Computed values

GW (G0W0 from r2SCAN) gives trigonal CaMg2N2 in P-3m1 a calculated lowest direct bandgap of 3.77 eV, a QP weight at the VBM of 0.76 and a Z(CBM) of 0.81. Measurements on CaMg2N2 (P-3m1) find a band gap of 3.2 eV (trigonal P-3m1, powder, 300 K, diffuse reflectance).
HSE06 gives orthorhombic C4H8Cl4O2Te in Cmcm a calculated lowest direct bandgap of 3.77 eV, a calculated band gap in the presence of spin-orbit coupling of 3.52 eV and a calculated min. direct gap (incl. SOC) of 3.56 eV.
HSE06 predicts that triclinic AuF6Sr in P-1 has a calculated lowest direct bandgap of 2.61 eV and a calculated band gap in the presence of spin-orbit coupling of 2.52 eV.
HSE06 gives lenaite (AgFeS2) a calculated lowest direct bandgap of 2.12 eV.
HSE06 gives monoclinic As2Co8O16Te in P2_1/c a calculated lowest direct bandgap of 2.47 eV and a calculated band gap in the presence of spin-orbit coupling of 2.47 eV.
r2SCAN+rVV10 predicts that orthorhombic Ag2Cs2S4Zr in C222 has a calculated lowest direct bandgap of 2.96 eV.
HSE06 predicts that monoclinic C15H21BrO in P2_1 has a calculated lowest direct bandgap of 5.52 eV and a calculated band gap in the presence of spin-orbit coupling of 5.49 eV.
r²SCAN gives orthorhombic MgN6Si2Sr4 in Fddd a calculated lowest direct bandgap of 2.69 eV.